First-principles data

Q: What does PBE give for zincblende CdTe?
A: The volume per atom is 36.3 Å3/atom.
Experimentally, it has a volume of 34.01 Å³/atom (diffraction).

Task: estimate the LDA result for cubic Ag₂O.
Answer: volume per atom 16.6 Å3/atom
Experiment gives it a volume of 17.50 Å³/atom (diffraction).

Task: estimate the PBE+D3(BJ) result for WMo₃S₆Te₂ in Pm, #6.
Answer: volume per atom 19.2 Å3/atom

Task: estimate the MACE-MPA-0+D3(BJ) (machine-learned potential) result for Hg₂GeO₄ in Fddd, #70.
Answer: volume per atom 15.2 Å3/atom
In the lab, Hg2GeO4 (Fddd) shows a volume of 14.35 Å³/atom (diffraction).

Task: estimate the PBE result for CdHgZnTe₃ in Imm2, #44.
Answer: volume per atom 34.1 Å3/atom

Q: What does PET-OMAD-S (machine-learned potential) give for MgYRu in Cmcm, #63 (remark: doubtful: it relaxed to a cell whose proportions differ from the given one's by over 8%)?
A: The volume per atom is 19.4 Å3/atom.

Q: What does PBE give for Zr2PtNi in P21/m?
A: The volume per atom is 18.2 Å3/atom.

Task: estimate the PBEsol result for α-HAlO₂.
Answer: volume per atom 7.3 Å3/atom
Experimentally, it has a volume of 7.38 Å³/atom (diffraction).

Task: estimate the PBEsol result for ScIn3Ga2N6 in Cm.
Answer: volume per atom 13.9 Å3/atom

Task: estimate the PBEsol result for zincblende ZnS in F4̄3m, #216.
Answer: volume per atom 19.2 Å3/atom
Experimentally, it has a volume of 19.84 Å³/atom (diffraction).

Task: estimate the PET-OMat-S (machine-learned potential) result for SiC₃ in P4̄m2, #115.
Answer: volume per atom 8.1 Å3/atom

Q: What does PW91 give for Pb₄TeS₃ in Pm3̄m, #221?
A: The volume per atom is 29.3 Å3/atom.

Q: What does MACE-MPA-0 (machine-learned potential) give for Ta₂O₅ in Pmmn, #59?
A: The volume per atom is 14.2 Å3/atom.
Measurements on Ta2O5 (Pmmm) find a volume of 12.73 Å³/atom (diffraction).

Task: estimate the PBEsol result for Sn₂Pt₂S₃Se₃Te₂ in Pm, #6.
Answer: volume per atom 23.4 Å3/atom

Q: What does PET-MAD-S 1.6 (machine-learned potential) give for Si₂GeSn in R3m, #160?
A: The volume per atom is 24.2 Å3/atom.

Task: estimate the WC result for LiAg in I4₁/amd, #141.
Answer: volume per atom 15.6 Å3/atom
As measured, LiAg (Pm-3m) has a volume of 15.90 Å³/atom (diffraction).

Q: What does PBE give for RuSi2 in Fm-3m?
A: The volume per atom is 15.3 Å3/atom.

Task: estimate the PBEsol result for ThNi₂B₂C in Fmmm, #69.
Answer: volume per atom 11.2 Å3/atom

Task: estimate the PBE result for B2 CoGa in Pm-3m.
Answer: volume per atom 12.0 Å3/atom
When it is measured, the volume is 11.92 Å³/atom (diffraction).

Q: What does PBE give for AlInI6O18 in P3?
A: The volume per atom is 16.1 Å3/atom.

Task: estimate the r2SCAN result for V2Pt5NiSi8 in Pm.
Answer: volume per atom 14.5 Å3/atom

Q: What does SevenNet-0 (machine-learned potential) give for AlZr in P6̄m2, #187?
A: The volume per atom is 20.2 Å3/atom.

Q: What does PET-OMat-S (machine-learned potential) give for FeB-type YPt in Pnma?
A: The volume per atom is 22.3 Å3/atom.

Q: What does PET-OMAD-S+D3(BJ) (machine-learned potential) give for BiGaTa₂Se₈ in P2, #3?
A: The volume per atom is 22.4 Å3/atom.